Computed values

- Be4CsP3 (space group No. 123), under uniaxial strain of +2% in the [100] direction: DFT-PBEsol (remark: without LO-TO splitting) maximum zone-center phonon frequency (no LO-TO splitting) 601 cm⁻¹
- Cl6Ge2Sr (space group No. 12): DFT (LDA) hole effective mass (harmonic mean over directions) 2.773 mₑ
- GaMn (space group No. 198), under 5 GPa: DFT-PBEsol volume per atom 12.5 Å³ per atom
- AgCuF6 (space group No. 149): AM05+U (remark: doubtful: the cell isn't fully relaxed) total magnetic moment per atom 0.00 Bohr magnetons per atom
- Mg6SSe2Te3 (space group No. 6): DFT-PBEsol (remark: without LO-TO splitting) maximum zone-center phonon frequency (no LO-TO splitting) 328 cm⁻¹
- K2Tl3InBr6 (space group C2), +1% biaxial strain in the (001) plane: DFT (r2SCAN) lattice parameter along the a axis 8.214 angstrom, b lattice parameter 14.31 angstrom, c lattice constant 8.037 angstrom, mass density 4.809 g/cc, average nearest-neighbor distance ⟨d_NN⟩ 3.307 angstrom, minimum first-shell coordination distance d_min of Br 3.292 angstrom
- CdGeK2S4 (space group No. 82): DFT (r2SCAN) calculated smallest valence-to-conduction band gap at the same k-point 2.782 eV
- MgRhAgGa (space group F-43m): DFT (LDA) mean density of states in a window of roughly ±0.2 eV centred on E_F 0.443 states/eV per atom, average v_F 7.378 10⁵ m/s
- AlGa2N2Sb (space group No. 8): vdW-DF3-opt2 mean density of states in a window of roughly ±0.2 eV centred on E_F 0.217 states/eV per atom
- Sn4AsSbBr2 (space group P2/m): DFT (r2SCAN) ΔH_f -0.28 eV atom⁻¹
- AgMg2InO4 (space group I-42m): DFT (r2SCAN) volume per atom 13.8 Å³ per atom
- AuClO (space group No. 2): rVV10 minimum optical phonon frequency ω_min at the Γ point (imaginary modes negative) 88.99 cm⁻¹
- MgGa2HfO6 (space group R3), -2.4% uniaxial strain along [11-20]: AK13 calculated smallest valence-to-conduction band gap at the same k-point 4.815 eV
- RuCoGaGe (space group F-43m): MACE-MPA-0 (machine-learned potential) volume per atom 13.0 Å³ per atom
- AuRu (space group No. 70): hybrid DFT (HSE06) mean density of states in a window of roughly ±0.4 eV centred on E_F 0.740 states/eV per atom, highest Γ-point phonon frequency of the simulation cell 214.2 cm⁻¹
- AgKO2 (space group No. 15), +1.5% biaxial strain parallel to (001): PET-OMat-S (machine-learned potential) volume per atom 21.4 Å³ per atom
- AlCuSe4Si (space group No. 82): DFT (r2SCAN) minimum optical phonon frequency ω_min at the Γ point (imaginary modes negative) 77.36 cm⁻¹
- AgPdY2 (space group No. 123), +1% biaxial strain parallel to (110): hybrid DFT (HSE06) calculated band gap 0.00 eV
- CsZnP (space group P63/mmc): DFT (LDA) volume per atom 26.3 Å³ per atom
- CaNb2O6 (space group No. 12), -0.5% biaxial strain parallel to (001): vdW-DF volume per atom 14.5 Å³ per atom; vs lab value: unstrained CaNb2O6 (Pbcn): volume 12.41 Å³/atom (diffraction)
- SiO2 (space group Ibam), -3.6% biaxial strain in the (010) plane, other dimensions held: HISS calculated smallest valence-to-conduction band gap at the same k-point 8.992 eV; vs lab value: unstrained SiO2 (P42/mnm): optical gap 8.75 eV (single crystal, 290 K, optical absorption threshold)
- ordered InTe0.5Se0.5 (space group No. 187): optPBE-vdW minimum optical phonon frequency ω_min at the Γ point (imaginary modes negative) 10.96 cm⁻¹
- F2NiO2Sr2 (space group No. 139): PBEsol+DMFT maximum long-time d-shell magnetic moment in the paramagnetic phase 1.825 μ_B, max. instantaneous d moment 1.873 μ_B
- ordered Ga0.8Al0.2Sb (space group No. 82): optB86b-vdW (remark: doubtful: it includes the strain energy of another functional's geometry) ΔH_f -0.13 eV atom⁻¹